Computed values

With an optimally tuned hybrid (PBE-based), we obtain for BaBe2N2 (I4/mcm) a tuned short-range Fock exchange fraction α of 20.7 % and a quadratic spread of the Wannier function used to tune the functional of 2.50 Å².
Calculations on BaEr2Se4 (Pnma) with HSEsol yield a V/N of 27.5 A^3/atom. Experimentally, it has a volume of 27.92 Å³/atom (100 K, diffraction).
With DFT-r2SCAN, we obtain for Y3Cu4Sn4 (Immm) a V/N of 20.6 A^3/atom.
Calculations on CdO3Pb (R-3) with r2SCAN+rVV10 yield a shear modulus G of 42 GPa and a Young's modulus of 113 GPa.
Calculations on HgPbYb (P63/mmc) with DFT-r2SCAN yield a formation energy per atom of -0.41 eV per atom.
Calculations on Mg6ZnMnO8 (P4/mmm) with r2SCAN+U yield a formation energy per atom of -2.72 eV per atom.
Calculations on AgBr6PtRb2 (I4/mmm) with HSEsol yield a maximum atomic magnetic moment μ_max of 0.39 μB and a spontaneous magnetization of 0.02 T.
Calculations on HgPtSe2 (C2/m) with r2SCAN+rVV10 yield a decomposition energy (negative if stable) of 83 meV per atom.
Calculations on Ca2CuPt (Amm2) with DFT-r2SCAN yield a V/N of 23.1 A^3/atom.
Calculations on AgGaGeSe4 (I-4) with r2SCAN+rVV10 yield a formation energy per atom of -0.44 eV per atom.
Calculations on Fr2CdSnPo4 (I-42m) with r2SCAN+rVV10 yield a D_calc of 7.37 g/cm3 and a decomposition energy (negative if stable) of 5 meV per atom.
With DFT-r2SCAN, we obtain for KCrCoP2 (I-4m2) a formation energy per atom of -0.54 eV per atom.
Calculations on BrCs6KO2 (P-6m2) with DFT-r2SCAN yield a D_calc of 3.13 g/cm3, a decomposition energy (negative if stable) of 96 meV per atom and a crystal binding energy relative to isolated atoms of 2.22 eV per atom.
Calculations on CaHMnN (R-3m) with r2SCAN+rVV10 yield a V/N of 12.5 A^3/atom.
Calculations on RbCu2I3 (Cmcm) with DFT-r2SCAN yield a magnetization M of 0.00 μ_B/atom.
With r2SCAN+rVV10, we obtain for C2EuO6Sr (R3m) a D_calc of 4.82 g/cm3, a decomposition energy (negative if stable) of 31 meV per atom and a crystal binding energy relative to isolated atoms of 6.13 eV per atom.